Simulation summary

ordered Hf0.5Ti0.5O2 (I41md)
functional: r2SCAN
ΔE_f: -3.52 eV atom⁻¹
measured: HfTiO4 (orthorhombic alpha-PbO2 type, disordered, Pbcn): formation enthalpy -2034 kJ/mol (powder, 298 K, oxide-melt solution calorimetry with tabulated oxide enthalpies)

La4Ag3AuSi4 (Imm2)
functional: PET-OMAD-S (machine-learned potential)
ΔE_f: -0.67 eV atom⁻¹